First-principles data

## OsSbS (No. 14)
PET-OMat-S (machine-learned potential) results
mean phonon thermal conductivity κph at a temperature of 300 K: 25.20 W/mK
Tr(κL)/3 at 300 K with zero isotopic mass variance: 25.93 W/mK

## ordered Cd₀.₂₅Hg₀.₇₅S (No. 215)
DFT (PBEsol) results
mean phonon thermal conductivity κph at a temperature of 300 K: 1.261 W/mK
Tr(κL)/3 at 300 K with zero isotopic mass variance: 1.269 W/mK

## fluorite ThO₂, 3 GPa
PET-MAD-S 1.6 (machine-learned potential) results
mean phonon thermal conductivity κph at a temperature of 300 K: 14.80 W/mK
Tr(κL)/3 at 300 K with zero isotopic mass variance: 14.81 W/mK
experimental value: ThO2 (Fm-3m) at ambient pressure: thermal conductivity = 14 W/(m K) (300 K)

## Cu₂ZnSnSe₂S₂ (No. 42), m/n superlattice, m = 1, n = 1
PET-OMAD-S (machine-learned potential) results
mean phonon thermal conductivity κph at a temperature of 300 K: 6.885 W/mK
Tr(κL)/3 at 300 K with zero isotopic mass variance: 7.022 W/mK

## orthorhombic HgO
rev-vdW-DF2 results
remark: doubtful: two programs disagree under rev-vdW-DF2
mean phonon thermal conductivity κph at a temperature of 300 K: 3.445 W/mK
Tr(κL)/3 at 300 K with zero isotopic mass variance: 3.455 W/mK

## Li₅NBr₂ (No. 71)
PET-OMAD-S (machine-learned potential) results
mean phonon thermal conductivity κph at a temperature of 300 K: 1.901 W/mK
Tr(κL)/3 at 300 K with zero isotopic mass variance: 1.914 W/mK

## thortveitite (Sc₂Si₂O₇)
PET-MAD-S 1.6+D3(BJ) (machine-learned potential) results
mean phonon thermal conductivity κph at a temperature of 300 K: 9.617 W/mK
Tr(κL)/3 at 300 K with zero isotopic mass variance: 9.631 W/mK
experimental value: thermal conductivity = 9.3 W/(m K) (polycrystal, 295 K, steady-state thermoreflectance)

## zincblende Si₀.₅Ge₀.₅, uniaxial strain ∥ [110]: +0.75%
PET-OMat-S (machine-learned potential) results
mean phonon thermal conductivity κph at a temperature of 300 K: 108.6 W/mK
Tr(κL)/3 at 300 K with zero isotopic mass variance: 152.8 W/mK

## ordered Ga₀.₂Al₀.₈N (No. 71), uniaxial strain ∥ [010]: +1.5%
PET-OMat-S (machine-learned potential) results
mean phonon thermal conductivity κph at a temperature of 300 K: 19.36 W/mK
Tr(κL)/3 at 300 K with zero isotopic mass variance: 19.44 W/mK

## 1T-SnSe2 (P-3m1), +4.5% uniaxial strain along [11-20]
r2SCAN+D3(BJ) results
remark: doubtful
mean phonon thermal conductivity κph at a temperature of 300 K: 5.380 W/mK
c-axis lattice thermal conductivity at 300 K: 1.287 W/mK
Tr(κL)/3 at 300 K with zero isotopic mass variance: 5.460 W/mK
experimental value: unstrained SnSe2 (P-3m1): thermal conductivity = 0.9 W/(m K) (single crystal, along c, 300 K, laser flash)

## zincblende BeTe
r2SCAN meta-GGA results
mean phonon thermal conductivity κph at a temperature of 300 K: 78.70 W/mK
Tr(κL)/3 at 300 K with zero isotopic mass variance: 159.9 W/mK

## In₃AsSb₂ (No. 119)
PET-MAD-S 1.6 (machine-learned potential) results
mean phonon thermal conductivity κph at a temperature of 300 K: 11.17 W/mK
phonon thermal conductivity perpendicular to the c-axis at 300 K: 11.99 W/mK
c-axis lattice thermal conductivity at 300 K: 9.533 W/mK
Tr(κL)/3 at 300 K with zero isotopic mass variance: 11.21 W/mK